Calculated properties

Formula; Space group; System; Theory; Remark; Result; experiment
YGaN2; P4/mmm; -; DFT (PBE); -; "shear modulus (Hill average) 99.04 GPa; Young's modulus (Hill average) 244.3 GPa; elastic constant C11 303.7 GPa; elastic constant C12 55.60 GPa; elastic constant C13 96.80 GPa; elastic constant C33 269.7 GPa"; -
tetragonal Fe9PtNi2; P4/mmm; -; EAM (force field); doubtful: it relaxed to a cell whose proportions differ from the given one's by over 8%; "shear modulus (Hill average) 73.91 GPa; Young's modulus (Hill average) 194.7 GPa; elastic constant C11 316.0 GPa; elastic constant C12 72.30 GPa; elastic constant C13 152.3 GPa; elastic constant C33 213.6 GPa"; -
tetragonal Bi2OS2; P4/nmm; -; PBE+D3(BJ); -; "shear modulus (Hill average) 31.82 GPa; Young's modulus (Hill average) 82.86 GPa; elastic constant C11 139.9 GPa; elastic constant C12 76.22 GPa; elastic constant C13 37.52 GPa"; -
monoclinic GeO2; C2/m; keeping the TiO2 lattice; DFT (PBE); -; "shear modulus (Hill average) 36.46 GPa; Young's modulus (Hill average) 90.13 GPa"; "unstrained GeO2 (amorphous, vitreous): Young's modulus 43.3 GPa (298 K); unstrained GeO2 (tetragonal, P42/mnm): shear modulus 150 GPa"
AgCuAl; R3m; -; PET-OMAD-S (machine-learned potential); -; "shear modulus (Hill average) 43.72 GPa; Young's modulus (Hill average) 116.3 GPa; elastic constant C11 167.5 GPa; elastic constant C12 86.00 GPa; elastic constant C13 82.74 GPa; elastic constant C33 193.9 GPa"; -
rock salt NbC; -; keeping the NbN lattice; MACE-MPA-0 (machine-learned potential); -; "shear modulus (Hill average) 195.3 GPa; Young's modulus (Hill average) 502.3 GPa; elastic constant C11 774.0 GPa; elastic constant C12 199.9 GPa; elastic constant C44 150.2 GPa"; "unstrained NbC (B1, Fm-3m): shear modulus 188 GPa (300 K); unstrained NbC (Fm-3m): Young's modulus 580 GPa; unstrained NbC (rock salt, Fm-3m): C11 620 GPa (single crystal), C12 200 GPa (single crystal), C44 150 GPa (single crystal)"
In3GaN4; Amm2; -; DFT (PBEsol); doubtful; "shear modulus (Hill average) 59.26 GPa; Young's modulus (Hill average) 156.4 GPa; Poisson's ratio (Hill average) 0.319; Vickers hardness (empirical estimate) 8.948 GPa; longitudinal speed of sound in a polycrystal 5.743 km/s; transverse speed of sound in a polycrystal 2.959 km/s"; -
zinc blende GaN; F-43m; -; AM05; -; "shear modulus (Hill average) 108.0 GPa; Young's modulus (Hill average) 271.6 GPa; energy relative to the wurtzite structure 6.32 meV/atom; Poisson's ratio (Hill average) 0.257; Vickers hardness (empirical estimate) 16.31 GPa"; "Knoop hardness 1830 kgf/mm² (zincblende); GaN (F-43m): Young's modulus 293 GPa (film, Berkovich nanoindentation); GaN (P63mc): shear modulus 123 GPa (isotropic average of measured elastic constants); GaN (wurtzite, P63mc): Poisson's ratio 0.23"
cubic CsMnF3; Pm-3m; -; DFT (PBEsol); not the ground state; "shear modulus (Hill average) 30.84 GPa; Young's modulus (Hill average) 80.69 GPa; elastic constant C11 110.4 GPa; elastic constant C12 50.07 GPa; elastic constant C44 31.30 GPa; largest spin moment on one atom 4.468 μB"; ordered moment 4.77 μB (for Mn, 10 K, neutron powder diffraction)
tetragonal YInN2; P4/mmm; -; PET-OMat-S (machine-learned potential); -; "shear modulus (Hill average) 97.90 GPa; Young's modulus (Hill average) 240.5 GPa; elastic constant C11 294.0 GPa; elastic constant C12 57.05 GPa; elastic constant C13 90.37 GPa; elastic constant C33 264.7 GPa"; -
orthorhombic ZrWMo2Si4; Pmm2; -; PET-OMat-S (machine-learned potential); -; "shear modulus (Hill average) 63.54 GPa; Young's modulus (Hill average) 169.4 GPa; Poisson's ratio (Hill average) 0.333; longitudinal speed of sound in a polycrystal 5.793 km/s; transverse speed of sound in a polycrystal 2.897 km/s; elastic Debye temperature 384.9 K"; -
cubic LuYFe4; F-43m; -; PET-OMat-S (machine-learned potential); -; "shear modulus (Hill average) 44.16 GPa; Young's modulus (Hill average) 109.2 GPa; elastic constant C11 123.0 GPa; elastic constant C12 42.24 GPa; elastic constant C44 46.87 GPa; Poisson's ratio (Hill average) 0.237"; -
rhombohedral ordered InP0.75Sb0.25; R3m; -; DFT (r2SCAN); doubtful; "shear modulus (Hill average) 11.99 GPa; Young's modulus (Hill average) 33.69 GPa; elastic constant C11 81.59 GPa; elastic constant C12 61.66 GPa; elastic constant C13 33.42 GPa; elastic constant C33 111.5 GPa"; -
hexagonal Li6MgO4; P63mc; -; MACE-MPA-0 (machine-learned potential); -; "shear modulus (Hill average) 30.84 GPa; Young's modulus (Hill average) 82.07 GPa; elastic constant C11 117.3 GPa; elastic constant C12 81.99 GPa; elastic constant C13 38.80 GPa; elastic constant C33 172.7 GPa"; -
trigonal SnGe4Si; P3m1; -; GFN1-xTB (tight binding); -; "shear modulus (Hill average) 28.26 GPa; Young's modulus (Hill average) 74.37 GPa; elastic constant C11 103.5 GPa; elastic constant C12 52.06 GPa; elastic constant C13 42.74 GPa; elastic constant C33 123.9 GPa"; -
monoclinic Cd6S3Se2Te; P2/m; -; PET-OMat-S (machine-learned potential); -; "shear modulus (Hill average) 19.25 GPa; Young's modulus (Hill average) 49.03 GPa"; -